DFT results

Formula & Space group & Case & expt. & Method & Remark & Result \\
\hline
RbSrCl2Br & P4/mbm & (100) surface, 11.4 Å film & - & PBEsol+D3(BJ) & - & conduction band minimum below the vacuum level 2.3 eV \\
Zn$_{3}$Se$_{2}$Te & Imm2 & Sb-on-Se substitution, 1-in-10 replacement & - & r²SCAN & - & calculated largest gap near E$_{F}$ 1.454 eV; calculated energy gap between occupied and unoccupied states 0.000 eV \\
LiCdPSe$_{4}$(100) surface & I$\bar{4}$ & 6.2 Å thick film & - & PBEsol & - & calculated energy gap 2.0 eV \\
Sr$_{2}$InSbO$_{6}$ & C2/m & N-on-O substitution (3-fold site), 1-in-18 replacement & Sr2InSbO6 (P21/c): optical gap 4.0 eV (roughly, leaving aside a weak absorption at lower energies, at room temperature, by diffuse reflectance, on a powder) & PBEsol & doubtful & calculated largest gap near E$_{F}$ 0.898 eV \\
CaP$_{3}$(110) surface & C2/m & 10.6 Å thick film & - & LDA & doubtful: it includes the strain energy of another functional's geometry & surface energy per unit area 1.0 J m⁻² \\
IrRhCoAl$_{3}$(110) surface & P4mm & 6.2 Å thick film & - & HSEsol & - & density of states within about 0.2 eV of the Fermi energy 0.248 states/eV per atom; spin polarization P close to the Fermi level -21.02 %; highest spin moment of any atom 1.722 μB \\
SrAuSbTe$_{3}$(010) surface & P2$_{1}$/m & 11.0 Å thick film & - & rSCAN & - & conduction band minimum below the vacuum level 3.9 eV \\
TiRuIrAl & - & (110)-oriented slab, roughly 11 Å in thickness, outermost Al sites occupied by Tl & - & PBEsol & - & density of states within about 0.2 eV of the Fermi energy 0.590 states/eV per atom \\
Na$_{5}$H$_{4}$F & C2/m & - & - & r²SCAN & - & effective mass of electrons 0.56 m_0 \\
NpH$_{2}$(111) surface & Fm$\bar{3}$m & 8.9 Å thick film & - & CHGNet 0.3.0 (machine-learned potential) & not the ground state & surface energy per unit area 0.6 J m⁻² \\
TaPtS$_{2}$Se$_{2}$ & P3m1 & neutral antisite Pt on the Ta sublattice, 24 atoms per supercell & - & HSE06 & - & density of states within about 0.4 eV of the Fermi energy 0.239 states/eV per atom \\
GdSF & P4/nmm & neutral F self-interstitial, 24-atom supercell, referenced to the pure elements & - & PBEsol & - & defect formation energy -0.3 eV \\